Bi2OS2 [P4/nmm]
functional: HSE12
theoretical band gap: 1.62 eV
observed: optical gap 0.99 eV (from a Tauc plot that assumes a direct transition, at an unstated temperature, by diffuse reflectance, on a powder)

Hf2BN [Cmcm, orthorhombic], (001)-oriented surface, 9.5 Å thin film
functional: r2SCAN meta-GGA
theoretical band gap: 0.00 eV

Zr8NO2 [P-3m1, trigonal], (10-10)-oriented surface, 5.8 Å thin film
functional: HSE06 hybrid DFT
theoretical band gap: 0.00 eV

RaCa2Sb2 [P-3m1, trigonal], (11-20)-oriented surface, 10.3 Å thin film
functional: HSE06 hybrid DFT
theoretical band gap: 1.66 eV

In3Al2PSb4 [R3m, rhombohedral]
functional: HSE12s
theoretical band gap: 0.24 eV

PbGe2F6 [C2/m, monoclinic], (010)-oriented surface, 13.9 Å thin film
functional: r²SCAN+rVV10
theoretical band gap: 3.84 eV

Ca2Cu3Ga [P63/mmc], (10-10) surface, 13.8 Å film
functional: GGA-PBEsol
theoretical band gap: 0.00 eV

BaLa2Se3 [P-3m1], (10-10) surface, 15.0 Å film
functional: HSE12
theoretical band gap: 0.00 eV

LaRh4Ge2 [P4_2/mnm, tetragonal], (100)-oriented surface, 11.6 Å thin film
functional: HSE06 hybrid DFT
theoretical band gap: 0.00 eV

Cd2HgSe2Te [Imm2, orthorhombic]
functional: HSE06 hybrid DFT
theoretical band gap: 0.71 eV

Sb2Te3 [C2/m]
functional: HSE06+D3(BJ)
theoretical band gap: 0.45 eV
observed: Sb2Te3 (phase not stated): band gap 0.3 eV (thermal gap, slowly crystallized samples; zero gap also reported)

TaPd5Ag2 [Fmmm, orthorhombic]
functional: HSE06 hybrid DFT
theoretical band gap: 0.00 eV

K3NbSe2Te2 [Fmm2, orthorhombic], (110)-oriented surface, 8.1 Å thin film
functional: HSE06 hybrid DFT
theoretical band gap: 2.31 eV

MoRu3Si2, (110) surface slab, thickness ≈ 8 Å, indices referred to the ordered cell, Ni substituted for the outermost Ru
functional: HSE06 hybrid DFT
theoretical band gap: 0.00 eV

NbB2 [P6_3/mmc, hexagonal]
functional: MS2
theoretical band gap: 0.00 eV
observed: NbB2 (P6/mmm): band gap 0 eV (a metal, no gap)

Mg3TiRh4 [R-3m, rhombohedral], (10-10)-oriented surface, 3.8 Å thin film
functional: HSE06 hybrid DFT
theoretical band gap: 0.00 eV